DFT results

Q: What does HSE06@PBE give for HfO6Si2 (#21) (+4.5% shear, axes [001] and [100])?
A: The calculated lowest direct band-gap energy E_dir is 6.862 eV.

Q: What does MACE-MPA-0+D3(BJ) (machine-learned potential) give for α′-gallium sesquisulfide (#9)?
A: The volume is 21.7 Å3/atom.
As measured, it has a volume of 21.34 Å³/atom (294 K, diffraction).

Q: What does MACE-MPA-0 (machine-learned potential) give for gallium bismide (#194) (remark: doubtful: it relaxed to a cell whose proportions differ from the given one's by over 8%)?
A: The ΔEf is 0.09 eV per atom.

Task: estimate the PET-MAD-S 1.6 (machine-learned potential) result for strontium hafnium oxide (#74) (-3% (001) biaxial strain).
Answer: volume 13.1 Å3/atom